Computed values

formula & symmetry & case & theory & remark & result & observed \\
\hline
orthorhombic Pd$_{2}$In & Pnma & (1 0 0) face, d$_{slab}$ = 11.3 Å & WC & - & near-Fermi-level density of states (DOS, window half-width ≈ 0.2 eV) 0.400 states/eV per atom & - \\
In3P2As & P63mc & (10-10) surface, 3.6 Å film & HSE06 hybrid DFT & - & calculated lowest direct bandgap 2.328 eV & - \\
monoclinic Ba$_{2}$LaHfO$_{6}$ & C2/m & Nb on the Hf site (NbHf), site fraction 1/4 & r2SCAN+D3(BJ)-ATM+SOC & - & near-Fermi-level density of states (DOS, window half-width ≈ 0.4 eV) 0.780 states/eV per atom & - \\
orthorhombic Nb$_{6}$Mo$_{5}$Al & Immm & - & DFT (PBEsol) & - & bulk modulus 216 GPa & - \\
orthorhombic ZrTa$_{2}$MoS$_{8}$ & Pmm2 & - & r2SCAN+rVV10 & - & formation energy per atom -1.28 eV atom⁻¹ & - \\
MgZrSn & - & (001) film, about 8 Å thick (on the ordered crystal's own axes), with Si for the outermost Sn & TM & - & calculated electronic band gap 0.00 eV & - \\
rhombohedral Eu$_{2}$PBr & R$\bar{3}$m & (11$\bar{2}$0) face, d$_{slab}$ = 4.2 Å & DFT (PBEsol) & - & ionization energy 2.58 eV & - \\
trigonal Hf$_{2}$TaSnS$_{8}$ & P3m1 & neutral S vacancy defect (VS) (site 7 of 8), cell size N$_{atoms}$ = 48 & optB88-vdW & - & near-Fermi-level density of states (DOS, window half-width ≈ 0.4 eV) 0.300 states/eV per atom & - \\
orthorhombic As$_{2}$Se$_{3}$ & Pnma & - & HSE06 hybrid DFT & - & V/N 26.8 A^3/atom & As2Se3 (P21/c): volume 25.62 Å³/atom (diffraction) \\
orthorhombic WPt$_{5}$ & Cmmm & (1 0 0) face, d$_{slab}$ = 3.9 Å & HISS & doubtful: it includes the strain energy of another functional's geometry & surface formation energy 2.22 J/m2 & - \\
monoclinic ScO$_{2}$ & C2/m & (0 1 0) face, d$_{slab}$ = 5.0 Å & r2SCAN meta-GGA & - & surface formation energy 1.64 J/m2 & - \\
monoclinic CuZnF$_{5}$ & C2/c & O on the F site (OF) (site 1 of 3), site fraction 1/20 & vdW-DF2 & not the ground state; doubtful: it includes the strain energy of another functional's geometry & substitution energy 2.53 eV & - \\